Simulation summary

* CaMgO2 (R-3m), -2.4% biaxial strain parallel to (0001): LDA ε(0) 11.8
* NaLuRuH6 (F-43m): r2SCAN ε(0) 12.4
* Ba4CaTe5 (I4/mmm): PBEsol ε(0) 16.3
* cesium hexafluorozirconate (P-3m1): r2SCAN ε(0) 7.5
* BiLu2O6Sb (R3), (0001)-plane biaxial strain: +1%, cell clamped out of plane: PBEsol ε(0) 14.2
* AlKO4Si (I-4), +1.2% biaxial strain parallel to (110): PBEsol ε(0) 6.0
* gallium oxide (R-3), at a pressure of 9 GPa: r2SCAN ε(0) 13.6; vs experimental value: Ga2O3 (C2/m) at ambient pressure: static permittivity 10 (approximate)
* CaCl4K2 (C2/m): r2SCAN+D3(BJ) ε(0) 6.6
* Au2Br4CsRb5 (C2/m), (001)-plane biaxial strain: -1.5%, cell clamped out of plane: PBEsol ε(0) 5.5
* zinc metagermanate (C2/c): r2SCAN ε(0) 10.6
* scandium oxybromide (P4/nmm): PBEsol ε(0) 26.2
* cubic diamond (carbon), under +1.12% shear between [001] and [110]: LDA ε(0) 5.8; vs experimental value: unstrained C (Fd-3m): static permittivity 5.7 (roughly)
* zinc telluride: PBEsol (remark: doubtful) ε(0) 11.5; vs experimental value: static permittivity 10.1 (300 K)
* As3B4GaPSb (P1), [100] axis strained uniaxially by -1.6%: PBEsol ε(0) 11.9
* B2 potassium hydride, +1.2% biaxial strain parallel to (001): r2SCAN ε(0) 10.7
* CaF6Th (Fm-3m): r2SCAN+D3(BJ) ε(0) 5.2
* LiInP (P-3m1): PBEsol (remark: doubtful) ε(0) 16.0
* InN2Sc (C2/m): PBEsol ε(0) 46.5
* Ga6N5P (P31m): PBEsol ε(0) 12.0
* Cs2F6RbRh (R-3): r2SCAN (remark: doubtful: this method may have relaxed the cell to another structure than the given one) ε(0) 7.3
* M-type lutetium tantalate: r2SCAN ε(0) 19.2; vs experimental value: LuTaO4 (M'-type fergusonite, P2/a, P2/c): static permittivity 16.2 (ceramic, 300 K, infrared reflectivity fit)
* AlGa3N4 (Pmm2): r2SCAN ε(0) 9.4
* In2Na2OSe3 (C2), at the lattice parameters of Na2Ga2OSe3: r2SCAN ε(0) 8.6
* AsBaBrSr (R3m): PBEsol ε(0) 12.8